Se<sub>2</sub>SnTe<sub>2</sub>W (No. 156) by PBE => calculated band gap E<sub>g</sub> 0.00 eV
CsHSO4 (P21/c) by HSE06@PBE => calculated band gap E<sub>g</sub> 7.54 eV
O<sub>5</sub>Ta<sub>2</sub> (No. 65) by r2SCANh => calculated band gap E<sub>g</sub> 3.37 eV; vs experimental value: O5Ta2 (phase not stated): band gap 4.0 eV (n-type)
Ag<sub>4</sub>InLa<sub>2</sub>Mg (No. 123) by PBE+D3 => calculated band gap E<sub>g</sub> 0.00 eV
ordered GaSb<sub>0.5</sub>PAs<sub>0.5</sub> (No. 44), lattice parameters set to Ga<sub>2</sub>AlP<sub>2</sub>As values by PBEsol => calculated band gap E<sub>g</sub> 0.00 eV
Ti3Pt2CuAl6 (Imm2), +3% biaxial strain in the (010) plane by TPSS => calculated band gap E<sub>g</sub> 0.00 eV
ordered Mg<sub>0.125</sub>Zn<sub>0.875</sub>S (No. 156), (0001) biaxial strain, ε = +1% by HSE06@PBE => calculated band gap E<sub>g</sub> 3.26 eV
Cd3S2Se (P2/m) by PBE+SOC => calculated band gap E<sub>g</sub> 0.00 eV
As<sub>2</sub>LaPd<sub>2</sub> (No. 139), lattice parameters set to SrPd<sub>2</sub>As<sub>2</sub> values by PBEsol => calculated band gap E<sub>g</sub> 0.00 eV; vs experimental value: unstrained As2LaPd2 (ThCr2Si2 type, collapsed tetragonal, I4/mmm): band gap 0 eV (a metal, no gap)
Ge<sub>9</sub>Pb<sub>3</sub>Sn<sub>4</sub> (No. 156) by r2SCAN => calculated band gap E<sub>g</sub> 0.00 eV
HfZrO4 (P-4m2) by GW (G0W0 from PBE) => calculated band gap E<sub>g</sub> 5.90 eV
ClH<sub>2</sub>LiO (No. 63), ε<sub>biax</sub> = +1.5% in the (100) plane, all other strains zero by r2SCAN => calculated band gap E<sub>g</sub> 6.05 eV
antiperovskite CInMn<sub>3</sub> by r2SCAN+rVV10 => calculated band gap E<sub>g</sub> 0.00 eV
Li2TaNbS6 (R3), +1% biaxial strain in the (0001) plane by HSE06@PBE => calculated band gap E<sub>g</sub> 1.82 eV
scheelite O<sub>4</sub>SrW (No. 88), 2.5 GPa by HSE06@PBE => calculated band gap E<sub>g</sub> 6.34 eV
cubic BiF<sub>3</sub>, input structure in space group P-43m by PBE+D3(BJ) => calculated band gap E<sub>g</sub> 4.04 eV
YScGaN3 (Imm2) by BLYP => calculated band gap E<sub>g</sub> 1.13 eV
Hf<sub>3</sub>N<sub>3</sub>P<sub>5</sub>Sn<sub>3</sub> (No. 174), lattice parameters set to Sn<sub>3</sub>Ge<sub>3</sub>P<sub>5</sub>N<sub>3</sub> values by r2SCAN => calculated band gap E<sub>g</sub> 0.00 eV
AgCl<sub>6</sub>CsInK (No. 129) by HSE06@PBE => calculated band gap E<sub>g</sub> 2.23 eV
CuSe (P63mc) by PBE => calculated band gap E<sub>g</sub> 0.00 eV
O<sub>6</sub>Si<sub>2</sub>Zr (No. 21), strained +3% in shear between [001] and [100] by PBE0@PBE => calculated band gap E<sub>g</sub> 7.48 eV
GaN by TPSS => calculated band gap E<sub>g</sub> 1.74 eV; vs experimental value: band gap 3.4 eV (wurtzite, at Γ)
ordered Sn<sub>0.2</sub>Ge<sub>0.8</sub>Te (No. 8) by GLLB-SC => calculated band gap E<sub>g</sub> 0.69 eV
sphalerite (SZn), [001] axis strained uniaxially by +1.6% by GW (G0W0 from PBE) => calculated band gap E<sub>g</sub> 3.08 eV; vs experimental value: unstrained SZn (β, zincblende, F-43m): band gap 3.84 eV
ordered SnS<sub>0.4</sub>Se<sub>0.6</sub> (No. 166), [100] axis strained uniaxially by -3% by PBEsol => calculated band gap E<sub>g</sub> 0.00 eV
Ba<sub>3</sub>GeSe<sub>4</sub> (No. 221) by PBE (remark: doubtful) => calculated band gap E<sub>g</sub> 0.94 eV
Cu<sub>3</sub>GaIn<sub>2</sub>Se<sub>6</sub> (No. 115), (001) biaxial strain, ε = +1% by WC => calculated band gap E<sub>g</sub> 0.00 eV
C<sub>2</sub>N<sub>3</sub>Zr<sub>5</sub> (No. 166), (0001) biaxial strain, ε = +2.4% by LDA => calculated band gap E<sub>g</sub> 0.00 eV
Ca<sub>2</sub>O<sub>6</sub>SnZr (No. 123) by GW (G0W0 from PBE) => calculated band gap E<sub>g</sub> 4.06 eV
CSi<sub>2</sub>Sn (No. 25), 6 GPa by PBEsol => calculated band gap E<sub>g</sub> 0.00 eV
In<sub>5</sub>LaRh (No. 123) by PBEsol => calculated band gap E<sub>g</sub> 0.00 eV; vs experimental value: band gap 0 eV (a metal, no gap)
Ru5Ni3Ag2 (Cmmm), on the lattice of Ru5Pt3Ag2 by r2SCAN => calculated band gap E<sub>g</sub> 0.00 eV